rhombohedral WS<sub>2</sub> (4.5 GPa) was studied in GLLB-SC, where its calculated band gap equals 1.01 eV. As measured, WS2 (3R, R3m) at ambient pressure has an optical gap of 2.07 eV.
Within r2SCAN, VTaC<sub>2</sub> (P4/mmm) is found to have an energy of formation of -0.60 eV per atom.
ZrCoP (F-43m) was studied in PBE, where its energy of formation equals -0.97 eV per atom.
Within PBEsol, SnWO<sub>5</sub> (Pm) (remark: without LO-TO splitting) is found to have a top optical phonon of 877 cm⁻¹.
TaRu<sub>2</sub>Al (P4/mmm) (under +3.6% shear between [100] and [001]) was studied in vdW-DF-C09, where its density of states within about 0.2 eV of the Fermi level equals 0.236 states/eV per atom, its mean Fermi velocity equals 4.572 10⁵ m/s, its energy relative to the unstrained cell equals 6.892 meV/atom and its shear stress equals 4.214 GPa.
CoCu (Cmmm) (10 GPa) was studied in PBEsol, where its density of states within about 0.2 eV of the Fermi level equals 0.959 states/eV per atom, its mean Fermi velocity equals 3.348 10⁵ m/s, its spin polarisation near the Fermi level equals -66.28 % and its largest spin moment on one atom equals 1.643 μB.
Within PBEsol, CaV<sub>2</sub>O<sub>6</sub> (C2/m) ([001] axis strained uniaxially by -0.5%) is found to have a volume of 14.5 Å³ per atom.
Within PBEsol, Pb2ZrTiO6 (P4/mmm) (at 2.5 GPa) is found to have a change in volume of -1.362 %.
matlockite PbFCl was studied in PBE, where its calculated smallest direct gap equals 3.457 eV. Experiment gives PbFCl (P4/nmm) an optical gap of 4.59 eV (single crystal, transmission edge).
Within PBE, an isolated sheet of As<sub>2</sub>Sb<sub>2</sub>SeS<sub>3</sub>Te<sub>2</sub> (remark: doubtful) is found to have an electron affinity of 4.88 eV.
Within LDA, LiCrS<sub>2</sub> (C2/m) is found to have a hole mass (harmonic mean over directions) of 1.384 m_e and a largest spin moment on one atom of 2.542 μB. Measurements on LiCrS2 (phase not stated) find an ordered moment of 2.26 μB (for Cr, 4.2 K).
HfZrO4 (P-4m2) (-0.75% biaxial strain in the (001) plane) was studied in LDA, where its energy relative to the unstrained cell equals 2.660 meV/atom and its mean in-plane stress, positive in tension equals -4.844 GPa.
1T-PtS<sub>2</sub> was studied in HSE06@PBE, where its calculated smallest direct gap equals 1.312 eV.
WMo3O12 (Pm) (-1% biaxial strain in the (001) plane) was studied in PBE, where its hole mass (harmonic mean over directions) equals 1.732 m_e.
Within PBEsol, AlSb (P4/mmm) is found to have a density of states within about 0.2 eV of the Fermi level of 0.545 states/eV per atom and a mean Fermi velocity of 12.56 10⁵ m/s.
HfGe<sub>3</sub>Si<sub>2</sub>N<sub>8</sub> (Pm) was studied in PBE, where its density equals 5.282 g/cm³, its mean distance to the nearest neighbour equals 1.804 Å, its lattice constant a equals 8.046 Å, its lattice constant b equals 3.097 Å, its lattice constant c equals 8.062 Å and its β of the conventional cell equals 117.9 °.
Within PBE, HfNb<sub>2</sub>N<sub>3</sub> (I4/mmm) is found to have a volume of 11.2 Å³ per atom.
Within SevenNet-l3i5 (machine-learned potential), Ni6GaSn (P-6m2) is found to have a lowest optical phonon at the zone centre (negative if imaginary) of 89.08 cm⁻¹.
NiIrCl<sub>6</sub> (C2) ([100] axis strained uniaxially by -1.5%) was studied in LDA, where its density of states within about 0.2 eV of the Fermi level equals 0.537 states/eV per atom, its spin polarisation near the Fermi level equals 94.74 %, its largest spin moment on one atom equals 0.770 μB, its energy relative to the unstrained cell equals 0.998 meV/atom and its uniaxial stress, positive in tension equals -1.127 GPa.
Within PBE, Au<sub>2</sub>CuSn<sub>3</sub> (C2/m) ((001) biaxial strain, ε = +1%) is found to have a lattice constant a of 13.38 Å, a lattice constant b of 4.401 Å, a lattice constant c of 9.180 Å, a density of 10.00 g/cm³, a mean distance to the nearest neighbour of 2.745 Å and a shortest distance from Au to its first shell of neighbours of 2.658 Å.
InB<sub>5</sub>P<sub>6</sub> (Amm2) was studied in PBE, where its density of states within about 0.4 eV of the Fermi level equals 0.095 states/eV per atom.
ZnSiN2 (R3m) was studied in PBEsol+D3, where its volume equals 10.3 Å³ per atom.
zinc-blende InAs was studied in r²SCAN+D4, where its volume equals 28.2 Å³ per atom. As measured, it has a volume of 27.79 Å³/atom (diffraction).
Within HSE06, InGaAl2N4 (P-42m, tetragonal) is found to have a calculated smallest direct gap of 2.961 eV.
Within PBE, SrB<sub>6</sub> (Pm-3m) is found to have a volume of 10.6 Å³ per atom.
Within GW (G0W0 from PBE), ScInN<sub>2</sub> (P3m1) is found to have a calculated band gap of 2.27 eV.
Within PBE, Y<sub>3</sub>TlZnP<sub>4</sub> (P-43m) is found to have a static permittivity of 12.2.
SrCaTi<sub>2</sub>O<sub>6</sub> (P4/mmm) was studied in rigid-ion Morse (force field), where its volume equals 11.7 Å³ per atom.
Within PBE, La2Ag4InGa (R-3m) is found to have an energy of formation of -0.33 eV per atom.
Within PW91, InNaO (P4/mmm) is found to have a density of states within about 0.4 eV of the Fermi level of 0.237 states/eV per atom.
HfSnO<sub>4</sub> (Cmmm) was studied in RPBE (remark: doubtful: it includes the strain energy of another functional's geometry), where its energy of formation equals -2.33 eV per atom.
Sr<sub>2</sub>OI<sub>2</sub> (Cmmm) was studied in HSE06, where its calculated smallest direct gap equals 3.657 eV.